{"formula": "orthorhombic PtCuO2", "sg": "Pmna", "case": "(110) face, 4.9 Å thick film", "xc": "GGA-PBEsol", "work function [eV]": 5.13}
{"formula": "YAlO3", "sg": "R32", "case": "Ti substituting for Y, 12.5% Ti", "xc": "r2SCAN meta-GGA", "lattice constant a [Å]": 5.299, "lattice constant c [Å]": 13.73, "mean distance from the doped site to its 6 nearest neighbours [Å]": 2.077, "change in volume per atom [%]": -2.057}
{"formula": "Zn2SSe", "sg": "R3m", "xc": "PET-MAD-S 1.6 (machine-learned potential)", "volume [Å³/atom]": 21.1}
{"formula": "Ru2PtNi", "sg": "P4mm", "xc": "WC", "density of states within about 0.2 eV of the Fermi level [states/eV per atom]": 1.247, "mean Fermi velocity [10⁵ m/s]": 3.680}
{"formula": "tetragonal BaNi2As2", "sg": "I4/mmm", "case": "(101) face, 11.6 Å thick film", "xc": "r2SCAN meta-GGA", "remark": "doubtful: it includes the strain energy of another functional's geometry", "surface energy [J/m2]": 0.67}
{"formula": "orthorhombic ZnSnN2", "sg": "Pca2_1", "case": "(100) face, 14.8 Å thick film", "xc": "GGA-PBE", "mean distance to the nearest neighbour [Å]": 2.022, "distance between the film's outermost nuclei [Å]": 12.78, "shortest distance between two atoms [Å]": 1.904}
{"formula": "tetragonal Pd4S", "sg": "P-42_1c", "case": "(100) face, 10.1 Å thick film", "xc": "r2SCAN meta-GGA", "remark": "doubtful: it includes the strain energy of another functional's geometry", "surface energy [J/m2]": 1.47}
{"formula": "TaNbP2", "sg": "Imm2", "case": "neutral P interstitial, 32-atom cell, from the pure elements", "xc": "r2SCAN meta-GGA", "formation energy [eV]": 3.73}
{"formula": "hexagonal Cs2ScAsSe", "sg": "P-6m2", "xc": "PBE0", "calculated band gap [eV]": 0.81}
{"formula": "rock-salt CdO", "case": "(110) face, 10.0 Å thick film", "xc": "PBE+D3", "work function [eV]": 4.86}
{"formula": "InN", "case": "Vac_{In}^× defect, supercell of 36 atoms", "xc": "r2SCAN meta-GGA", "mean outward shift of the defect site's first shell of neighbours [Å]": 0.227, "largest shift of a host atom [Å]": 0.265}
{"formula": "monoclinic HfTiO4", "sg": "P2_1/m", "xc": "GGA-PBE", "volume [Å³/atom]": 11.9}
{"formula": "InP", "case": "(110) film, about 10 Å thick, with As for the outermost P", "xc": "GGA-PBEsol", "ionization potential [eV]": 4.93}
{"formula": "tetragonal MgHgS2", "sg": "P4/mmm", "case": "(110) face, 16.3 Å thick film", "xc": "GGA-PBEsol", "remark": "doubtful: it includes the strain energy of another functional's geometry", "surface energy [J/m2]": 0.37}
{"formula": "orthorhombic Ba2PbAs2", "sg": "Cmc2_1", "xc": "GGA-PBEsol", "volume [Å³/atom]": 33.3}
{"formula": "orthorhombic LiMgVO4", "sg": "Cmcm", "case": "Mg_{V}^× defect, supercell of 28 atoms", "xc": "GGA-PBEsol", "mean outward shift of the defect site's first shell of neighbours [Å]": 0.209, "largest shift of a host atom [Å]": 0.268}
{"formula": "Ta", "case": "(111) surface slab, thickness of about 10 Å, with substitution of the outermost Ta by Nb", "xc": "GGA-PBE", "density of states within about 0.2 eV of the Fermi level [states/eV per atom]": 1.214}
{"formula": "monoclinic Bi2Sb4Se2Te7", "sg": "C2/m", "xc": "PBE+D3(BJ)", "lattice constant a [Å]": 22.13, "lattice constant b [Å]": 4.251, "lattice constant c [Å]": 10.20, "density [g/cm³]": 6.983, "mean distance to the nearest neighbour [Å]": 3.009, "β of the conventional cell [°]": 104.1}
{"formula": "Al4SbPAs2", "sg": "Pm", "case": "neutral As-on-P antisite, 32-atom cell", "xc": "vdW-DF-C09", "calculated widest gap near the Fermi level [eV]": 0.967, "calculated gap between filled and empty levels [eV]": 0.967}
{"formula": "BiSb3Se2Te4", "sg": "Cm", "case": "sheet, 2 layers", "xc": "revPBE+D3(BJ)", "ionization potential [eV]": 4.79}
{"formula": "trigonal HfNbAlC", "sg": "P-3m1", "case": "B_{C} defect (next to 6 Nb), on 1 of 8 sublattice sites", "xc": "GGA-PBE", "substitution energy [eV]": 0.37}
{"formula": "monoclinic LiAgTa2Te6", "sg": "C2/m", "case": "Vac_{Te}^× defect (next to 2 Li, 3 Ta and 7 Te), supercell of 30 atoms", "xc": "GGA-PBEsol", "mean outward shift of the defect site's first shell of neighbours [Å]": 0.050, "largest shift of a host atom [Å]": 0.739}
{"formula": "hexagonal TaMoS4", "sg": "P-6m2", "case": "Vac_{Ta}^× defect, biaxial ε∥ = +1% on (0001), 24 atoms/cell", "xc": "PBE+D3(BJ)", "density of states within about 0.4 eV of the Fermi level [states/eV per atom]": 0.295}
{"formula": "InGa2N3", "sg": "I-4m2", "case": "neutral Ga vacancy, 30-atom cell", "xc": "HSE06@PBE", "remark": "doubtful", "calculated widest gap near the Fermi level [eV]": 0.542}
{"formula": "zinc-blende ScN", "sg": "F-43m", "xc": "r²SCAN+rVV10", "volume [Å³/atom]": 14.4, "experiment": "ScN (Fm-3m): volume 11.46 Å³/atom (diffraction)"}
{"formula": "2H-GaSb", "case": "(10-10) face, 11.2 Å thick film", "xc": "HSE06@PBE", "calculated smallest direct gap [eV]": 1.222, "experiment": "GaSb (P63mc): band gap 0.84 eV (nanostructure, monochromated valence EELS onset)"}
{"formula": "rutile GeO2", "sg": "P42/mnm", "case": "(001) surface, 5.8 Å film", "xc": "HSE06@PBE", "calculated band gap [eV]": 3.94, "experiment": "bulk GeO2 (rutile, P42/mnm): band gap 4.6 eV (single crystal, spectroscopic ellipsometry)"}
{"formula": "Sn9Si7", "sg": "Cmm2", "case": "B substituting for Si (site 4 of 4), 14.3% B", "xc": "revPBE", "density of states within about 0.4 eV of the Fermi level [states/eV per atom]": 0.152}
{"formula": "trigonal GaAlAsSb", "sg": "P3m1", "case": "(11-20) face, 8.3 Å thick film", "xc": "LAK", "ionization potential [eV]": 5.16}
{"formula": "monoclinic Cu2GeS3", "case": "(010) face, 5.7 Å thick film", "xc": "r²SCAN+D3(BJ)-ATM", "ionization potential [eV]": 5.32}
{"formula": "C15 TiCo2", "sg": "Fd-3m", "case": "Mn_{Ti} defect, on 1 of 8 sublattice sites", "xc": "TPSS", "spin polarisation near the Fermi level [%]": -25.19, "net spin moment of the cell [μB]": 11.57, "largest spin moment on one atom [μB]": 3.111}
{"formula": "monoclinic Sb2GaP2As", "sg": "Cm", "case": "two-dimensional structure, 1 monolayer", "xc": "PBEsol+D3(BJ)", "remark": "doubtful", "electron affinity [eV]": 3.54}